DFT results

[DFT (PBEsol)] orthorhombic SrMgO2 (#62), (001) surface plane, 10.8 Å thick film: electron affinity (EA) = 2.7 eV
[DFT (PBEsol)] theta-Al2O3, (001) surface plane, 16.4 Å thick film: ionization potential (IP) = 6.6 eV
[DFT (PBE)] tetragonal WRuO4 (#113), (001) surface plane, 11.3 Å thick film: computed lowest direct bandgap = 0.206 eV
[r2SCAN meta-GGA] In2GaSbAs2 (P3m1), neutral Ga-on-In antisite (site 1 of 4), 48-atom cell, from the pure elements (remark: doubtful: it includes the strain energy of another functional's geometry): formation energy = 0.2 eV
[r2SCAN+D3(BJ)] Hf2ZrSTe5 (Cm): cell volume per atom = 30 Å³/atom
[MACE-MPA-0 (machine-learned potential)] monoclinic MgCdZn2O4 (#8), (010) surface plane, 8.3 Å thick film: E_surf = 0.8 J/m2
[DFT (PBE)] trigonal Te (P3121), neutral F interstitial, 27-atom cell, from the pure elements: formation energy = -1.5 eV
[DFT (PBE)] trigonal Ge6SiC (#156), point defect Mn_Si, 1 of 4 replaced: ΔE_sub = 1.6 eV
[DFT (PBE)] orthorhombic IrMoO5 (#38): wavenumber of the lowest-lying optical phonon at the Brillouin zone centre (negative if imaginary) = 78.62 cm^-1
[HSE06 hybrid DFT] Ge3H, 2D form, H → Br in the outermost H layer: ionization potential (IP) = 5.9 eV
[DFT (PBE)] Heusler LiAg2Sn (#225), (110) surface plane, 4.6 Å thick film: workfunction = 3.9 eV
[DFT (PBEsol)] zinc-blende InP (#216): computed maximum bandgap in the neighbourhood of the Fermi energy = 0.566 eV, computed E_LUMO − E_HOMO = 0.566 eV; vs measured: band gap 1.3 eV (sphalerite)
[DFT (PBE)] thortveitite-type Mg2As2O7 (C2/m), (110) surface, 15.5 Å film (remark: doubtful: the cells may differ in a second way, such as a distortion that only some of them made, so their differences needn't come from the stated change): electron affinity (EA) = 4.5 eV
[PW91] cubic Sr2CrReO6 (#225) (remark: doubtful): magnetization M = 0.1 Bohr magnetons per atom; vs measured: Sr2CrReO6 (Fm-3m): saturation moment per atom 0.129 μB (film, magnetometry)
[rSCAN] Au, (110)-cut slab, approximately 9 Å thick: electronic DOS in a window of about ±0.2 eV centered on the Fermi energy = 0.299 states/eV per atom
[revPBE] tetragonal HfTa2O6 (#139), (100) surface plane, 5.3 Å thick film: workfunction = 2.6 eV
[r2SCAN meta-GGA] rhombohedral RuNiGe4 (#166), (11-20) surface plane, 6.1 Å thick film: electronic DOS in a window of about ±0.2 eV centered on the Fermi energy = 0.491 states/eV per atom
[DFT (PBE)] Nb2AlC MAX phase (#194), (10-10) surface plane, 5.4 Å thick film: E_surf = 2.6 J/m2
[PBE+D3(BJ)] monoclinic MoSeTe (#8), 2D form, 2-layer: ⟨d_NN⟩ = 2.596 angstrom, thickness d from the bottommost to the topmost atom = 10.39 angstrom, mean interlayer distance = 6.792 angstrom
[PET-OMAD-S (machine-learned potential)] hexagonal Li5Mg (#187), (11-20) surface plane, 4.6 Å thick film: E_surf = 0.5 J/m2
[DFT (PBE)] rock-salt TiN (#225): E_f = -1.7 eV atom⁻¹; vs measured: formation enthalpy -336.2 kJ/mol, or -1.742 eV/atom (B1, 298 K)
[r2SCAN meta-GGA] rhombohedral MgSnCS (#160), (11-20) surface plane, 3.8 Å thick film: electron affinity (EA) = 4.2 eV
[PBE+D3(BJ)] trigonal WMoS2Se2 (#156), point defect W_Mo^0 (next to 6 Se), cell size N_atoms = 36: average nearest-neighbor outward relaxation at the defect site = 0.005 angstrom, largest host-atom relaxation distance = 0.005 angstrom
[rev-vdW-DF2] rhombohedral Li2Mg4CoAu (#166), (11-20) surface plane, 11.3 Å thick film: workfunction = 4.0 eV
[MACE-MPA-0 (machine-learned potential)] tetragonal RuNi2AgAl4 (#123), point defect V_Ag^0, 32-atom supercell, referenced to the pure elements: formation energy = 0.0 eV
[DFT (PBEsol)] HfZrC2 (R-3m): electronic DOS in a window of about ±0.2 eV centered on the Fermi energy = 0.151 states/eV per atom, avg. Fermi velocity v_F = 5.761 10⁵ m/s
[DFT (PBE)] Hg2SeTe (R3m), neutral Te interstitial, 28-atom cell: computed E_LUMO − E_HOMO = 0.000 eV
[r2SCAN meta-GGA] orthorhombic OsRuB4 (#25), (110) surface plane, 7.3 Å thick film: E_surf = 2.2 J/m2
[vdW-DF2] cubic Cr (#229), (001) surface plane, 7.0 Å thick film (remark: doubtful: it includes the strain energy of another functional's geometry): E_surf = 2.5 J/m2; vs measured: Cr (bcc, Im-3m): mean surface energy 2.2 J/m²
[DFT-LDA] trigonal InGaSSe (#156), 2D form, 2-layer: ionization potential (IP) = 6.0 eV
[DFT (PBEsol)] 2H-AlP, (11-20) surface plane, 7.7 Å thick film: ⟨d_NN⟩ = 2.328 angstrom, film thickness measured between the outermost atomic centers = 6.163 angstrom, minimum nearest-neighbour distance = 2.306 angstrom
[DFT-LDA] trigonal InGa4AlP6 (#156), point defect Al_P^0 (site 2 of 6), cell size N_atoms = 36: computed E_LUMO − E_HOMO = 0.000 eV